| Formula | Symmetry | Method | Remark | Result | experiment |
|---|---|---|---|---|---|
| NbCrB | Pnma | DFT (r2SCAN) | metallic, and in good metals electrons carry most of the heat | Pugh ratio (K/G) 1.52; P-wave velocity V_P 8.25 km s⁻¹; transverse elastic wave velocity v_t 4.88 km s⁻¹; average sound speed v_avg 5.41 km s⁻¹; Debye temperature 714 K; minimum lattice thermal conductivity 2.0 W/mK | - |
| KWF5 | C2/c | r2SCAN+U | - | site-averaged W spin moment (incl. induced contributions) 2 μ_B | - |
| monoclinic RuSbTe | P21 | DFT (r2SCAN) | - | electron effective mass along b 1.4 m0; electron mass 5° off the [10−1] direction 1.4 m0; electron mass 5° off the [101] direction 2.9 m0 | - |
| hexagonal Sn2Pd6Te | P-62m | DFT (r2SCAN) | - | real part of the dielectric function at 633 nm -5.8; imaginary dielectric function ε_2(633 nm) 15 | - |
| monoclinic InPt3Pd4 | C2/m | DFT (r2SCAN) | - | elastic constant C11 285 GPa; elastic constant C12 178 GPa; elastic constant C13 142 GPa; elastic constant C22 258 GPa; elastic constant C23 173 GPa; elastic constant C33 292 GPa | - |
| orthorhombic Cu3PtY4 | Pmm2 | DFT (r2SCAN) | - | real part of the dielectric function at 633 nm -8.8; imaginary dielectric function ε_2(633 nm) 11 | - |
| monoclinic CdAg2SiSe2S2 | C2 | DFT (r2SCAN) | - | CBM effective mass 0.18 m0 | - |
| tetragonal Zn2AsBr | I-42d | r2SCAN+rVV10 shifted to the HSE06 gap | - | index of refraction at 589 nm for light polarized perpendicular to the c-axis 2.69; n (E ∥ c, λ = 589 nm) 2.77 | - |
| monoclinic Ga2Te2Se | Cc | r2SCAN+rVV10 | - | G 20.1 GPa; modulus of elasticity in tension 49.3 GPa; ν 0.23; ρ 5.33 g/cm^3; modulus of hydrostatic compression 29.8 GPa; universal anisotropy 0.42 | Ga2Te2Se (defect zincblende, aperiodic 2D vacancy structures, F-43m): bulk modulus = 38 GPa (powder, 300 K, high-pressure X-ray diffraction in diamond anvil cell) |
| rhombohedral Ir7La2 | R-3m | DFT (r2SCAN) | - | mean interband ε″ (800–2500 nm) 57 | - |
| trigonal Cr2LiRb3O8 | P-3m1 | DFT (r2SCAN) | - | Cr NQCC (absolute value) 3.82 MHz; maximum chromium nuclear quadrupole resonance (NQR) frequency 1.91 MHz | - |
| monoclinic In3Zn2Sr | C2/m | DFT (r2SCAN) | - | zz component of the Sr electric-field-gradient tensor in its principal axis system 1.55 ×10²¹ V/m²; asymmetry parameter η of the Sr EFG tensor 0.19; Sr NQCC (absolute value) 11.4 MHz; maximum strontium nuclear quadrupole resonance (NQR) frequency 1.90 MHz | - |